Simulation summary

Cs2AgVS4 (Fddd), on the r2SCAN+rVV10 structure / evGW0 / calculated band gap: 3.34 eV
Cd4P2I3 (Pbca) / HSE06+D3 / calculated band gap: 2.48 eV
Na$_2$SrGeS$_4$ (R3c) / vdW-DF3-opt2 / calculated band gap: 2.49 eV; vs experiment: band gap = 3.8 eV (powder, optical absorption edge)
NaBH$_4$ (P4$_2$/nmc) / BLYP / calculated band gap: 6.48 eV
ZnCo2O4 (Fd-3m) / RPBE / calculated band gap: 0.76 eV; vs experiment: ZnCo2O4 (Fd-3m): band gap = 1.3 eV (film, x-ray photoemission and absorption with optical spectroscopy)
beta-CdTeO$_3$ (Pnma), structure from r2SCAN relaxation / G0W0 from r2SCAN, plus r2SCAN's shift by spin-orbit coupling / calculated band gap: 4.33 eV; vs experiment: CdTeO3 (phase not stated): band gap = 3.9 eV (direct)
aragonite CaCO$_3$ / r2SCAN0 / calculated band gap: 7.48 eV
Ag$_2$CrO$_4$ (Pnma), structure from r2SCAN relaxation / HSE06 with spin-orbit coupling / calculated band gap: 2.45 eV; vs experiment: band gap = 1.75 eV
K2SiO3 (P21/c) / rev-vdW-DF2 / calculated band gap: 3.81 eV
RbSn$_2$Br$_5$ (I4/mcm), r2SCAN+rVV10 optimized structure / DD-r2SCANH with spin-orbit coupling / calculated band gap: 3.65 eV; vs experiment: optical gap = 3.08 eV (powder, 295 K, diffuse reflectance)
cubic ZrO2 (Fm-3m) / PBE0 / calculated band gap: 5.77 eV; vs experiment: band gap = 5.8 eV (cubic fluorite, indirect)
Rb$_3$Ti$_3$O(PO$_4$)$_3$(P$_2$O$_7$) (Pca2$_1$) / HSE06 hybrid DFT / calculated band gap: 4.39 eV; vs experiment: band gap = 3.54 eV (orthorhombic, UV-Vis diffuse reflectance)
trirutile ZnSb$_2$O$_6$, structure from r2SCAN relaxation / G0W0 from PBE / calculated band gap: 2.90 eV; vs experiment: band gap = 3.38 eV (tri-rutile, single crystal, optical absorption)
Tl$_2$TeBr$_6$ (P4/mnc), r2SCAN+rVV10 optimized structure / LAK / calculated band gap: 2.29 eV; vs experiment: optical gap = 2.06 eV (optical)
LBO (LiB$_3$O$_5$), structure from r2SCAN relaxation / DD-r2SCANH / calculated band gap: 10.78 eV; vs experiment: band gap = 7.75 eV (298 K, direct)
rhombohedral perovskite PrAlO$_3$ / B3LYP (remark: 4f levels left out) / calculated band gap: 5.99 eV